DFT results

[PET-MAD (a learned potential that was trained on r²SCAN), at its own relaxed structure and not DFT's] CsCl-type ruthenium aluminide: cell volume per atom = 13 Å³/atom [lab value: volume 13.39 Å³/atom (diffraction)]
[vdW-DF2] β-lithium gallium oxide: elastic modulus C33 = 158 GPa, elastic modulus C44 = 47.9 GPa, elastic modulus C66 = 50.7 GPa
[BEEF-vdW] alunite (KAl₃(SO₄)₂(OH)₆): polycrystalline shear modulus G = 42.0 GPa, Young's modulus (isotropic average) = 98.2 GPa, isotropic Poisson ratio ν = 0.169, elastic modulus C11 = 163 GPa, elastic modulus C12 = 41.3 GPa, elastic modulus C13 = 17.2 GPa
[PBE+D3] lanthanum copper oxyselenide (P4/nmm): unit-cell parameter a = 4.034 Å, length of lattice vector c = 8.646 Å [lab value: a = 4.067, c = 8.797 Å (powder, X-ray diffraction)]
[AM05] C15 HoIr₂: ΔHf = -0.8 eV per atom
[vdW-DF-cx] rock-salt europium(II) telluride (remark: the same as its TO mode, since it is a metal in this method): longitudinal optical phonon frequency at the Γ point = 123 cm⁻¹ [lab value: EuTe (phase not stated): zone-centre LO phonon 145 cm⁻¹ (1.8 K, resonant Raman scattering)]
[hybrid DFT (HSE06)] BaCoF₄ (Cmc2₁): ΔHf = -3.3 eV per atom
[revPBE] spinel ZnGa2O4 (Fd-3m) (remark: the highest polar mode's): zone-center TO phonon frequency = 503 cm⁻¹
[MS2] H-form phosphorus(V) oxide (remark: it relaxed far from the starting structure): unit-cell parameter a = 11.171 Å, length of lattice vector c = 13.706 Å [lab value: a = 10.29, c = 13.35 Å]
[DFT (r2SCAN)] Nb₂CAs MAX phase: ΔHf = -0.8 eV per atom
[optB88-vdW] lillianite Pb₃Bi₂S₆: cell volume per atom = 26 Å³/atom [lab value: volume 25.89 Å³/atom (diffraction)]
[HSEsol] BaTm2CuO5 (Pnma): unit-cell parameter a = 11.891 Å, unit-cell parameter b = 5.537 Å, length of lattice vector c = 6.971 Å [lab value: a = 12.101, b = 5.628, c = 7.079 Å (diffraction, on the paper's own axes)]
[RPBE] Cs₂HgSn₃Se₈ (P2₁2₁2₁) (remark: it relaxed far from the starting structure): cell volume per atom = 44 Å³/atom [lab value: volume 33.20 Å³/atom (293 K, diffraction)]
[r²SCAN+rVV10] Heusler Co₂MnGe: energy required to separate the solid into free neutral atoms = 4.67 eV per atom
[DFT (r2SCAN)] KF (Fm-3m): ΔHf = -2.9 eV per atom [lab value: formation enthalpy -134.5 kcal/mol (298 K)]
[HSE06+D3] NaOsO₃ (Pnma): Os spin moment = 1.22 μ_B [lab value: ordered moment 1 μB (perovskite, for Os)]
[DFT (LDA)] Cu₁₂Sb₄S₁₃ tetrahedrite: ΔHf = -0.3 eV per atom [lab value: formation enthalpy -929 kJ/mol (at 298 K, by electromotive force measurements)]
[hybrid DFT (HSE06)] Ba₂In₂Se₅ (Pbca): cell volume per atom = 32 Å³/atom [lab value: volume 30.57 Å³/atom (diffraction)]
[DFT (PBEsol)] zirconium tin carbide MAX phase (P6₃/mmc): incompressibility = 140 GPa
[r²SCAN+U] rutile chromium dioxide (P4₂/mnm): longitudinal sound velocity = 9.05 km s⁻¹, shear wave velocity = 4.91 km s⁻¹, T_Debye = 756 K
[r²SCAN with independent particles and G0W0's gap, at long wavelengths] B1 silver(I) bromide, using the r²SCAN-relaxed structure: optical refractive index = 2.20, double refraction = 0.000 [lab value: refractive index 2.2 (infrared)]
[r²SCAN+rVV10] sulvanite (Cu₃VS₄): theoretical band gap = 1.2 eV [lab value: band gap 1.55 eV (powder, optical spectroscopy)]
[r²SCAN0] zinc-blende CuCl (F-43m): ΔHf = -0.8 eV per atom [lab value: formation enthalpy -31.4 kcal/mol (298 K)]
[r²SCAN+D3] gold monoiodide (P4₂/ncm): unit-cell parameter a = 4.289 Å, length of lattice vector c = 14.053 Å [lab value: a = 4.35, c = 13.73 Å (tetragonal, powder)]
[B3LYP] Pd2HfIn (Fm-3m): cell volume per atom = 18 Å³/atom
[AM05] antifluorite lithia: elastic modulus C33 = 204 GPa, elastic modulus C44 = 56.8 GPa, elastic modulus C66 = 56.8 GPa [lab value: C44 59 GPa (300 K, inelastic neutron scattering)]
[PET-MAD, Reuss's bound at 300 K, on a structure that the potential relaxed and DFT didn't] calcia: incompressibility = 102 GPa [lab value: bulk modulus 111 GPa (300 K)]
[AM05] gamma-CuI (F-43m): cell volume per atom = 27 Å³/atom [lab value: volume 29.08 Å³/atom (diffraction)]
[revPBE+D3] LuAu₂ (I4/mmm): ΔHf = -0.8 eV per atom
[HSE06+D3] red bronze KMo₃O₉ (C2/m): Mo spin moment = 0.00 μ_B
[revTPSS] KAsSe₂ (Cc): cell volume per atom = 33 Å³/atom [lab value: KAsSe2 (P1): volume 30.79 Å³/atom (diffraction)]
[PBE0] defect chalcopyrite ZnGa2S4 (I-4), on the r2SCAN structure: theoretical band gap = 4.2 eV